First-principles data

[TPSS] tetrataenite (NiFe): density of states within about 0.2 eV of the Fermi energy = 0.603 states/eV per atom, average electron speed at the Fermi level = 4.757 10⁵ m/s, electron spin polarization in an energy window around E_F = -43.35 %, maximum local spin moment = 2.633 Bohr magnetons [observed: NiFe (alloy, Fm-3m): ordered moment = 2.6 μB (for Fe, neutron diffuse scattering)]
[PET-MAD-S 1.6 (machine-learned potential)] Ca2Ag2SeTeF2 [P4mm]: ΔH_f = -2.15 eV/atom
[DFT-r2SCAN] MoNbRuCu [P2/m]: average distance from the Mo site to its 12 nearest neighbors = 2.747 Å
[DFT-r2SCAN] SrAgGe3 [Fmm2] (remark: doubtful: the k-mesh, or the interpolation on it, may be too coarse): unit-cell edge length a = 6.449 Å, lattice constant b = 6.500 Å